{"formula": "magnesium copper oxide MgCu4O5", "sg": "I-4m2, no. 119", "xc": "DFT-PBEsol", "density of states within about 0.2 eV of the Fermi level [states/eV per atom]": 0.961}
{"formula": "PdPtSi2", "sg": "P21/m", "case": "on the lattice of PdNiSi2", "xc": "WC", "density of states within about 0.2 eV of the Fermi level [states/eV per atom]": 0.261}
{"formula": "RbGaOSe", "sg": "Pmm2", "xc": "DFT-PBEsol", "density of states within about 0.2 eV of the Fermi level [states/eV per atom]": 0.216, "mean Fermi velocity [10⁵ m/s]": 4.018}
{"formula": "AlB2-type chromium diboride", "sg": "P6/mmm, no. 191", "case": "pressurized to 16 GPa", "xc": "AM05", "density of states within about 0.2 eV of the Fermi level [states/eV per atom]": 0.711, "mean Fermi velocity [10⁵ m/s]": 3.196, "largest spin moment on one atom [μB]": 0.055, "experiment": "CrB2 (hexagonal C32 (AlB2-type), P6/mmm) at ambient pressure: ordered moment 0.5 μB (single crystal, for Cr, neutron scattering)"}
{"formula": "Heusler TiFe2Sn", "sg": "Fm-3m", "xc": "DFT (LDA)", "remark": "doubtful", "density of states within about 0.2 eV of the Fermi level [states/eV per atom]": 0.161}
{"formula": "Co3GeSi2Ti3", "sg": "P-6, no. 174", "case": "ε_[1-100] = -2.4%, uniaxial", "xc": "DFT (LDA)", "density of states within about 0.2 eV of the Fermi level [states/eV per atom]": 0.700, "energy relative to the unstrained cell [meV/atom]": 5.836, "uniaxial stress, positive in tension [GPa]": -6.502}
{"formula": "nickel cobalt oxide NiCoO2", "sg": "R-3m, no. 166", "xc": "DFT (LDA)", "remark": "doubtful", "density of states within about 0.2 eV of the Fermi level [states/eV per atom]": 0.457}
{"formula": "CoO2Pt delafossite", "xc": "DFT-PBEsol", "density of states within about 0.2 eV of the Fermi level [states/eV per atom]": 0.198, "mean Fermi velocity [10⁵ m/s]": 5.588}
{"formula": "intermetallic IrCu2", "sg": "I4/mmm, no. 139", "case": "(110) in-plane biaxial strain of -0.5%", "xc": "DFT-PBEsol", "density of states within about 0.2 eV of the Fermi level [states/eV per atom]": 0.904, "mean Fermi velocity [10⁵ m/s]": 3.722, "energy relative to the unstrained cell [meV/atom]": 0.776}
{"formula": "intermetallic Nb3Mo3AgAl", "sg": "Pmm2, no. 25", "xc": "rSCAN", "density of states within about 0.2 eV of the Fermi level [states/eV per atom]": 1.019}
{"formula": "tantalum germanide TaGe", "sg": "F-43m, no. 216", "xc": "DFT-PBE", "density of states within about 0.2 eV of the Fermi level [states/eV per atom]": 0.856, "mean Fermi velocity [10⁵ m/s]": 3.649}
{"formula": "cadmium manganese telluride CdMn3Te4", "sg": "P-3m1, no. 164", "xc": "DFT-r2SCAN", "remark": "not the ground state", "density of states within about 0.2 eV of the Fermi level [states/eV per atom]": 0.390, "spin polarisation near the Fermi level [%]": 21.35, "largest spin moment on one atom [μB]": 4.344}